Task: estimate the r²SCAN+rVV10 result for Cr2Mn [Cmcm] (-1.6% biaxial strain parallel to (010)).
Answer: density of states within about 0.2 eV of the Fermi level 1.059 states/eV per atom, energy relative to the unstrained cell 9.183 meV/atom and mean in-plane stress, positive in tension -8.655 GPa

Q: What does LDA give for HfIr4Al3 [P4/mmm]?
A: The volume is 14 Å³/atom.

Q: What does r2SCAN give for Mg3Pt2Ag [P4/mmm]?
A: The density of states within about 0.2 eV of the Fermi level is 0.251 states/eV per atom, the Drude plasma energy (mean over directions) is 6.659 eV, the Drude plasma energy (in the basal plane) is 6.261 eV, the Drude plasma energy (along c) is 7.390 eV, the resistivity times mean free path, ρλ (mean over directions) is 12.17 10⁻¹⁶ Ω m² and the resistivity times mean free path, ρλ (in the basal plane) is 13.18 10⁻¹⁶ Ω m².

Q: What does r2SCAN give for SrWS4 [I4_1/a]?
A: The mean electron mass is 0.91 m_e.

Q: What does PBEsol give for silver aluminum sulfide (AgAlS2) [C2]?
A: The calculated smallest direct gap is 1.426 eV.
In experiments on AgAlS2 (I-42d), the band gap is 3.13 eV (single crystal, room-temperature gap).

Task: estimate the HSE06 result for Ca3NP [P63/mmc].
Answer: density 2.569 g/cm³, mean distance to the nearest neighbour 2.490 Å, lattice constant a 6.515 Å, lattice constant c 5.809 Å and mean distance from P to its 12 nearest neighbours 3.388 Å

Task: estimate the PBEsol result for HfScCu [I4mm].
Answer: energy of formation -0.1 eV/atom

Task: estimate the TASK result for MgAg2SnSe4 [I-4].
Answer: calculated smallest direct gap 1.388 eV

Q: What does r2SCAN give for CdHg3Se4 [P-43m]?
A: The volume is 30 Å³/atom.

Task: estimate the HSE12s result for PdCoO2 delafossite (remark: without LO-TO splitting).
Answer: top optical phonon 790 cm-1
As measured, PdCoO2 (R-3m) has a highest zone-centre phonon of 730 cm⁻¹ (delafossite, single crystal).

Q: What does HSE06 give for Nb2Mo2VCr3C4 [I4mm]?
A: The calculated band gap is 0.0 eV.

Task: estimate the PBEsol result for Ba2P [I4/mmm] (fixed Ba2As cell).
Answer: lowest optical phonon at the zone centre (negative if imaginary) -27.08 cm⁻¹

Q: What does HSE06 give for Mg2ZnO3 [P4/nmm] (uniaxial [100] strain of -1.5%)?
A: The calculated band gap is 4.1 eV.

Task: estimate the PBEsol result for ilmenite-type magnesium metasilicate (sheared by +6.75% between the [11-20] and [0001] axes).
Answer: energy relative to the unstrained cell 12.85 meV/atom and shear stress 6.857 GPa

Q: What does r2SCAN give for K2ScSbTe4 [P2/m]?
A: The mean distance from Te to its 3 nearest neighbours is 3.029 Å.

Task: estimate the HSE06 result for Ta5Zn [P-62m].
Answer: energy of formation 0.2 eV/atom

Task: estimate the LDA (VWN) result for YMg2Si2 [C2/m].
Answer: calculated band gap 0.0 eV

Q: What does SevenNet-l3i5 (machine-learned potential) give for AgZrPd2 [P4/mmm] (remark: without LO-TO splitting)?
A: The top optical phonon is 155 cm-1.

Task: estimate the optB88-vdW result for RuNiCuAl3 [P4mm].
Answer: energy of formation -0.5 eV/atom

Task: estimate the r²SCAN+D3(BJ) result for GaAl3N3P [Amm2] (at 6 gigapascals).
Answer: volume 12 Å³/atom

Q: What does LDA give for Ag4Al [C2/m]?
A: The density of states within about 0.2 eV of the Fermi level is 0.271 states/eV per atom.

Q: What does HSE06 give for RuPd2NiGe2 [P-4m2] (remark: doubtful: it includes the strain energy of another functional's geometry)?
A: The energy of formation is -0.4 eV/atom.

Q: What does LDA give for HgGe2Sn2Te5 [Imm2]?
A: The density of states within about 0.2 eV of the Fermi level is 0.283 states/eV per atom.

Task: estimate the PET-MAD-S 1.6 (machine-learned potential) result for tetragonal CdAg2I4 [I-42m].
Answer: energy of formation -0.6 eV/atom

Q: What does PBEsol give for Ag3BiTe4 [I-42m]?
A: The lowest optical phonon at the zone centre (negative if imaginary) is 30.37 cm⁻¹.

Q: What does HSE06+D3 give for BiSF [P3m1] (remark: doubtful: it relaxed to a cell whose proportions differ from the given one's by over 8%)?
A: The lowest optical phonon at the zone centre (negative if imaginary) is 115.2 cm⁻¹.

Q: What does LDA give for HfZnAl2 [P4/mmm]?
A: The resistivity times mean free path, ρλ (in the basal plane) is 14.34 10⁻¹⁶ Ω m² and the resistivity times mean free path, ρλ (along c) is 12.84 10⁻¹⁶ Ω m².

Task: estimate the SevenNet-l3i5 (machine-learned potential) result for BeMg3S4 [Cm].
Answer: bulk modulus 63 GPa

Q: What does PBEsol give for NiSbO2 [C2221]?
A: The volume is 13 Å³/atom.

Task: estimate the PET-MAD-S 1.6 (machine-learned potential) result for YRhTe [F-43m].
Answer: longitudinal speed of sound in a polycrystal 4.560 km/s, transverse speed of sound in a polycrystal 2.328 km/s and elastic Debye temperature 273.3 K

Task: estimate the EAM (force field) result for MoTa2W3 [P4/mmm] (remark: without LO-TO splitting).
Answer: top optical phonon 202 cm-1

Task: estimate the Stillinger-Weber (force field) result for CdHgSTe [R3m] (remark: without LO-TO splitting).
Answer: top optical phonon 349 cm-1